{"compound": "ordered SrS0.8Se0.2", "space_group": "C2/m, no. 12", "system": "(100)-oriented surface, t_film = 12.3 Å", "method": "PBEsol", "VBM depth below vacuum [eV]": 3.4}
{"compound": "H4NBr phase III", "system": "2D sheet, 1L nanosheet", "method": "r2SCAN", "VBM depth below vacuum [eV]": 7.4}
{"compound": "O1 Si1 Sr3", "space_group": "Pnma, no. 62", "system": "(001)-oriented surface, t_film = 7.0 Å", "method": "r²SCAN+D4", "VBM depth below vacuum [eV]": 2.0}
{"compound": "Cd1 Pb3 S1 Se3", "space_group": "Cm, no. 8", "system": "(010)-oriented surface, t_film = 4.2 Å", "method": "LDA", "VBM depth below vacuum [eV]": 5.0}
{"compound": "As1 Ga4 N3", "space_group": "Cm, no. 8", "system": "(010)-oriented surface, t_film = 6.7 Å", "method": "HSE06", "VBM depth below vacuum [eV]": 5.7}
{"compound": "Hf1 Pt3 Se8", "space_group": "C2/m, no. 12", "system": "2D sheet, 2-layer stack", "method": "HSE06+D3", "VBM depth below vacuum [eV]": 5.8}
{"compound": "ZrPbO4", "space_group": "I41md", "system": "(110) surface, 4.9 Å film", "method": "PBEsol", "VBM depth below vacuum [eV]": 7.7}
{"compound": "As1 Ga1 In1 N1", "space_group": "R3m, no. 160", "system": "(11-20)-oriented surface, t_film = 9.3 Å", "method": "PBEsol", "VBM depth below vacuum [eV]": 4.6}
{"compound": "ordered Si0.5Sn0.5", "space_group": "P-3m1, no. 164", "system": "(10-10)-oriented surface, slab thickness 3.7 Å, H-passivated", "method": "LDA", "VBM depth below vacuum [eV]": 5.0}
{"compound": "CsK2Sb", "space_group": "Fm-3m", "system": "(110) surface, 9.1 Å film", "method": "HSE06", "VBM depth below vacuum [eV]": 2.8, "measured": "CsK2Sb (Fm-3m): ionisation energy = 1.93 eV (film, photoemission spectral response)"}
{"compound": "F8 Hf1 Sn2", "system": "Ga-for-Sn substitution in a sheet, 1 out of 8", "method": "HSE06", "remark": "doubtful", "VBM depth below vacuum [eV]": 5.7}
{"compound": "Janus SnSSe", "space_group": "P3m1, no. 156", "system": "2D sheet, 3-layer stack", "method": "r²SCAN+D3(BJ)", "remark": "doubtful", "VBM depth below vacuum [eV]": 6.7}